First-principles data

| formula | symmetry | case | expt. | method | remark | result |
|---|---|---|---|---|---|---|
| trigonal TiPt₂Se₆ | P3̄m1, trigonal | - | - | GFN1-xTB (tight binding) | - | volume per atom 19 Å³ per atom |
| ZnGeN2 | P3m1 | +2.4% biaxial strain in the (10-10) plane | - | PET-OMAD-S+D3(BJ) (machine-learned potential) | - | E(ε) − E(0) 11.89 meV per atom; average in-plane stress (tensile positive) 7.033 GPa |
| tetragonal MnNi₄ | I4/mmm, tetragonal | - | - | MEAM (force field) | without LO-TO splitting | highest phonon wavenumber at q = 0 (without LO–TO splitting) 303 cm^-1 |
| rhombohedral Co₃InPbS₂ | R3̄m, rhombohedral | - | - | PET-OMat-S (machine-learned potential) | - | elastic stiffness coefficient c44 44.71 GPa |
| wurtzite ZnSe | P63mc | - | band gap 2.83 eV (wurtzite, 300 K) | DFT (PBEsol) | - | calculated direct gap Eg,dir 1.065 eV |
| monoclinic aluminum niobate (AlNbO₄) | P2₁/c, monoclinic | - | - | PW91 | - | volume per atom 10 Å³ per atom |
| tetragonal MnFeAs | P4/nmm, tetragonal | under uniaxial strain of +3% in the [110] direction | unstrained MnFeAs (Cu2Sb type, P4/nmm): ordered moment 3.6 μB (for Mn, M(II) site, mainly Mn) | DFT (PBEsol) | - | DOS within ~0.4 eV of EF 0.759 states/eV per atom; max. atomic spin moment ms 3.207 μ_B |
| monoclinic PtNi₃ | C2/m, monoclinic | - | - | DFT (PBE) | - | calculated band gap Eg 0.0 eV |
| vacancy-ordered double perovskite cesium hexachloroplumbate(IV) | - | under uniaxial strain of +1.5% in the [111] direction | - | RPBE | - | E(ε) − E(0) 0.406 meV per atom; uniaxial stress (tension positive) 0.235 GPa |
| tetragonal NaMgAs | P4/nmm, tetragonal | under an applied pressure of 1 GPa | - | DFT (PBEsol) | doubtful | average high-frequency dielectric constant 8.094 |
| RuIr2NbO8 | Cmm2 | +0.8% uniaxial strain along [001] | - | DFT (PBE) | - | longest Ru–X distance (X = first-shell neighbor) 2.021 Å; mean transverse normal strain -0.321 % |
| monoclinic HfTi₃O₈ | C2/m, monoclinic | - | - | r²SCANh | - | calculated direct gap Eg,dir 3.136 eV |
| trigonal HfZrTiO₆ | P3m1, trigonal | - | - | DFT (PBEsol) | - | volume per atom 10 Å³ per atom |
| Pd3In3Sn2 | R3m | at 4 GPa | - | DFT (PBE) | - | DOS within ~0.2 eV of EF 0.398 states/eV per atom |
| NaLi3H4 | Pmmm | +1.5% biaxial strain in the (100) plane | - | DFT (PBE) | without LO-TO splitting | highest phonon wavenumber at q = 0 (without LO–TO splitting) 1080 cm^-1 |
| hexagonal InAlO₃ | P6₃/mmc, hexagonal | +0.75% isotropic strain within the (0001) plane | - | PET-OMAD-S (machine-learned potential) | - | E(ε) − E(0) 1.273 meV per atom; average in-plane stress (tensile positive) 2.444 GPa |
| monoclinic CdSnZn₂O₄ | C2/m, monoclinic | - | - | DFT (LDA) | - | me* 0.42 m₀ |
| orthorhombic Pt₃Pd₅ | Cmm2, orthorhombic | +1% isotropic strain within the (001) plane | - | DFT (PBE) | - | DOS within ~0.2 eV of EF 1.963 states/eV per atom |
| rhombohedral Cd₂STe | R3m, rhombohedral | - | - | PET-OMat-S (machine-learned potential) | - | isotropic shear modulus μ (Hill approximation) 12.27 GPa; VRH-averaged elastic modulus E 33.52 GPa; elastic stiffness coefficient c11 63.52 GPa; elastic stiffness coefficient c12 30.86 GPa; elastic stiffness coefficient c13 28.49 GPa; elastic stiffness coefficient c33 70.76 GPa |
| cubic lanthanum nitride (LaN) | Fm3̄m, cubic | at the lattice parameters of LaO | - | r²SCAN+D3(BJ) | - | DOS within ~0.2 eV of EF 0.132 states/eV per atom |
| rhombohedral CdMg₄S₅ | R3m, rhombohedral | - | - | PET-OMAD-S (machine-learned potential) | - | volume per atom 23 Å³ per atom |
| orthorhombic PtPb₄ | Ccce, orthorhombic | - | - | PET-MAD-S 1.6 (machine-learned potential) | without LO-TO splitting | highest phonon wavenumber at q = 0 (without LO–TO splitting) 107 cm^-1 |
| orthorhombic HfTiB₂ | Pmc2₁, orthorhombic | under uniaxial strain of +1% in the [100] direction | - | PET-MAD-S 1.6 (machine-learned potential) | - | volume per atom 12 Å³ per atom |
| trigonal MoWSe₄ | P3̄m1, trigonal | - | MoWSe4 (alloy, P63/mmc): smallest direct gap 1.6 eV (80 K, reflectance) | rSCAN | - | calculated direct gap Eg,dir 1.325 eV |
| tetragonal CdSnS₂ | P4mm, tetragonal | - | - | revTPSS | doubtful: it includes the strain energy of another functional's geometry | formation energy from the elements -0.3 eV atom⁻¹ |
| Mg2Ni3P | R-3m | +1.5% uniaxial strain along [0001] | - | DFT (PBE) | - | DOS within ~0.2 eV of EF 0.523 states/eV per atom; E(ε) − E(0) 1.983 meV per atom; uniaxial stress (tension positive) 3.377 GPa |
| orthorhombic CoCu₃ | Pmmm, orthorhombic | - | - | DFT (PBEsol) | - | formation energy from the elements 0.1 eV atom⁻¹ |
| Ga2AlAs3 | P3m1 | - | - | hybrid DFT (HSE06) | - | calculated direct gap Eg,dir 1.208 eV |
| monoclinic BaFe₂Al₂O₇ | C2/c, monoclinic | - | - | DFT (r2SCAN) | - | net magnetic moment μ 0.0 μ_B/atom |
| α-cristobalite germania | - | +1.6% isotropic strain within the (110) plane | unstrained GeO2 (rutile, P42/mnm): band gap 4.68 eV (10 K, optical absorption) | HSE06@PBE | - | calculated band gap Eg 5.3 eV |
| InGaSe2 | R3m | +3.6% uniaxial strain along [11-20] | - | PBE+D3(BJ) | - | mean transverse normal strain -0.989 % |
| monoclinic In₃Ga₃As₅Sb | Pm, monoclinic | - | - | SevenNet-0 (machine-learned potential) | without LO-TO splitting | highest phonon wavenumber at q = 0 (without LO–TO splitting) 212 cm^-1 |